Computed values

Within optB86b-vdW, sulvanite Cu3VS4 is found to have a ΔH_f of -0.62 eV/atom. Within B3LYP, chalcopyrite CdSnP2 in I-42d is found to have a ΔH_f of -0.19 eV/atom. In experiments on it, the formation enthalpy is -89.8 kJ/mol. BaCoF4 in Cmc21 was studied in B3LYP, where its ΔH_f equals -3.39 eV/atom. hexagonal Ce3Al was studied in HSE06+D3, where its ΔH_f equals -0.32 eV/atom. Measurements on it find a formation enthalpy of -0.2798 eV/atom (powder, 300 K, direct isoperibol calorimetry).